DFT results

According to DFT-r2SCAN, the (100) surface of Cu6IrO8 (Immm) has a surface energy σ of 1.16 J m-2.

According to r2SCAN+rVV10, TlAs (F-43m) has a V/N of 30.2 Å³/atom.

At the r2SCAN+D4 level, KLa3NiPtTe3 (P-3m1) shows a formation energy from the elements of -1.40 eV atom⁻¹.

At the HSE06 with spin-orbit coupling level, cubic LiCs₂SbCl₆ (Fm3̄m) shows an energy gap E$_{g}$ from the HSE06 hybrid functional with spin–orbit interaction of 3.53 eV, a spin splitting at the top of the valence band with the HSE06 hybrid functional of 0.000 meV, a HSE06 linear spin-splitting constant α$_{VBM}$ of 0.00 eV Å, a HSE06 Rashba fraction of the VBM spin texture of 0.00 %, a CBM spin splitting (HSE06) of 0.000 meV and a linear-in-k spin-splitting parameter of the conduction band edge from HSE06 of 0.00 eV Å.

At the DFT-r2SCAN level, Zr$_{12}$CdTlC$_{6}$Te$_{4}$ (Amm2) shows a formation energy from the elements of -0.91 eV atom⁻¹.

At the DFT-r2SCAN level, Cs$_{2}$Cu$_{2}$ThS$_{4}$(001) (C2/m) shows a surface energy σ of 0.24 J m-2.

At the DFT-r2SCAN level, Sr$_{3}$Ca$_{3}$CuNi$_{4}$O$_{15}$ (C2) shows a mass per unit volume of 4.98 g/cm^3, an energy above the convex hull of competing phases of 31 meV/atom and a crystal binding energy relative to isolated atoms of 4.98 eV atom⁻¹.

According to DFT-HSE06, KAlTi$_{2}$N$_{4}$ (R$\bar{3}$m) has a theoretical band gap of 2.30 eV.

At the DFT-r2SCAN level, Ni$_{3}$Ge$_{2}$Si (P2$_{1}$/c) shows a shear modulus of 76 GPa and an elastic modulus (E) of 198 GPa.

At the DFT-r2SCAN level, Ti$_{6}$GaC$_{5}$Sb (P$\bar{3}$m1) shows a V/N of 12.8 Å³/atom.

At the DFT-r2SCAN level, lithium calcium orthosilicate (I$\bar{4}$2m) shows a K$_{0}$ of 103 GPa.

According to r2SCAN+rVV10, titanium(III) oxyfluoride (P4/mmm) has a formation energy from the elements of -3.43 eV atom⁻¹.

At the r2SCAN+rVV10 level, InAsTe$_{3}$ (P2$_{1}$/m) shows a V/N of 30.1 Å³/atom.

According to DFT-r2SCAN, Li4Zn3S5 (R3m) has a formation energy from the elements of -1.20 eV atom⁻¹.

At the DFT-r2SCAN level, Ni2Si3 (P63/mmc) shows a mass per unit volume of 5.22 g/cm^3, an energy above the convex hull of competing phases of 15 meV/atom, a crystal binding energy relative to isolated atoms of 5.05 eV atom⁻¹ and a DOS(E$_{F}$) of 0.27 per eV per atom.

At the DFT-r2SCAN level, La$_{8}$Ru$_{2}$Bi$_{7}$ (R$\bar{3}$m) shows a formation energy from the elements of -0.88 eV atom⁻¹.

According to DFT-r2SCAN, Nb$_{9}$B$_{2}$N$_{8}$(10$\bar{1}$2) (P$\bar{6}$m2) has a surface energy σ of 2.69 J m-2.

At the r2SCAN+U level, BaSrCa$_{3}$V$_{3}$O$_{13}$ (P$\bar{3}$) shows a magnetization M of 0.00 μB/atom.

At the DFT-r2SCAN level, CsLa$_{3}$SnTe$_{3}$ (R3m) shows a magnetization M of 0.00 μB/atom.

According to r2SCAN+rVV10, NdCoSi (P4/nmm) has a surface energy for the energetically favored orientation and termination of 0.67 J m-2 and a WF of the most easily formed facet in its most stable termination of 2.50 eV.

According to r2SCAN+rVV10, KLiDy$_{2}$Mo$_{4}$O$_{16}$ (C2/c) has a mass per unit volume of 5.46 g/cm^3 and an energy above the convex hull of competing phases of -13 meV/atom.

According to r2SCAN with the RPA's correction, the neutral Pd vacancy in TaPd$_{2}$Pt (I4/mmm) has a formation energy of a neutral Pd vacancy including the random phase approximation correction of 2.50 eV.

According to DFT-r2SCAN, Sr$_{23}$HgSi$_{8}$O$_{40}$ (P2) has a K$_{0}$ of 60 GPa.

Experimentally, AgAlS2 (I-42d) has a volume of 20.80 Å³/atom (diffraction). According to DFT-r2SCAN, chalcopyrite silver aluminum disulfide has a V/N of 21.2 Å³/atom.